Calculated properties

| compound | symmetry | case | experimental value | theory | remark | V/N [Å³/atom] |
|---|---|---|---|---|---|---|
| BaHg2SnO5 | P3m1 | - | - | PBE+D3(BJ) | - | 15.0 |
| MgTe | P6_3mc | +3% uniaxial strain along [11-20] | - | PBEsol | - | 33.6 |
| rock-salt NaBr | Fm-3m | +1.2% biaxial strain in the (001) plane | unstrained NaBr (Fm-3m): volume = 26.64 Å³/atom (diffraction) | PET-OMat-S+D3(BJ) (machine-learned potential) | - | 26.1 |
| AuAg2Cu2In7 | P2 | at 6 GPa | - | PET-OMAD-S (machine-learned potential) | - | 18.6 |
| CdHfO3 | Cm | - | - | PBE | - | 12.9 |
| B2 NiAl | Pm-3m | - | volume = 11.96 Å³/atom (diffraction) | PBEsol | - | 11.8 |
| HfNiGe | F-43m | -1% biaxial strain in the (001) plane | - | PBEsol | - | 15.9 |
| ordered W0.5Mo0.5Se1.75Te0.25 | Pm | +1.5% biaxial strain in the (100) plane | - | GFN1-xTB (tight binding) | doubtful: it relaxed to a cell whose proportions differ from the given one's by over 8% | 19.6 |
| MnFePtNi5 | P4/mmm | - | - | MACE-MPA-0 (machine-learned potential) | - | 12.0 |
| Sc2O3 | P6/mmm | - | Sc2O3 (Ia-3): volume = 11.92 Å³/atom (diffraction) | PBE | - | 15.0 |
| rock-salt NbC | Fm-3m | - | volume = 11.16 Å³/atom (diffraction) | r2SCAN | - | 11.2 |
| ordered Zn0.5Hg0.5S0.5Te0.5 | P3m1 | - | - | Stillinger-Weber (force field) | - | 26.6 |
| W2F5 | Imma | - | - | PBEsol | doubtful: the cells may be in different spin or electronic states, so their differences needn't come from the stated change | 17.7 |
| ordered Hf0.25Ti0.25Zr0.5O2 | I-42m | -1.5% uniaxial strain along [001] | - | PBE | - | 11.1 |
| D022 VNi3 | - | at 6 GPa | VNi3 (I4/mmm) at ambient pressure: volume = 11.31 Å³/atom (diffraction) | LDA | - | 10.2 |
| ZnSnO3 | C2/m | at 1.5 GPa | - | PET-MAD-S 1.6 (machine-learned potential) | - | 12.1 |
| SrPbHf2O6 | P4/mmm | - | - | PBEsol | - | 14.0 |
| GaTiTaO6 | P42nm | - | - | r2SCAN | - | 10.8 |
| ordered Cd0.75Zn0.25Se0.5Te0.5 | Cm | -1% uniaxial strain along [001] | - | PBE | - | 31.0 |
| CoPt2NiSi2 | R3m | at 5 GPa | - | r2SCAN | - | 13.3 |
| ordered Cd0.2Zn0.8S0.6Se0.4 | R3m | - | - | LDA | - | 21.2 |
| GeSi2N4 | I-42d | - | - | SevenNet-0 (machine-learned potential) | - | 10.3 |
| NiSe | R3m | - | NiSe (P63/mmc): volume = 15.55 Å³/atom (diffraction) | PBEsol | - | 15.3 |
| Ba3ZrTi2O9 | Cmmm | -0.8% uniaxial strain along [100] | - | PBE | - | 13.8 |
| zinc-blende GaAs | F-43m | - | volume = 22.59 Å³/atom (diffraction) | LDA | - | 22.2 |
| ordered Cd0.25Hg0.5Zn0.25Te | Pmm2 | - | - | Stillinger-Weber (force field) | - | 32.3 |
| GaTaO4 | Cmc21 | -2% biaxial strain in the (010) plane | - | PET-OMat-S (machine-learned potential) | - | 12.7 |
| Ba2PbSnO6 | P4/mmm | +0.5% uniaxial strain along [110] | - | PBEsol | - | 14.9 |
| SiGe | P3m1 | - | - | LDA | - | 21.1 |
| ordered Hf0.5Ti0.5Ni3 | P-6m2 | - | - | PBE | - | 12.3 |
| kochkarite (PbBi4Te7) | P-3m1 | +1.5% biaxial strain in the (0001) plane | - | PET-OMAD-S+D3(BJ) (machine-learned potential) | - | 31.9 |
| rutile (TiO2) | - | - | volume = 10.40 Å³/atom (diffraction) | PBE+D3(BJ)-ATM | - | 10.5 |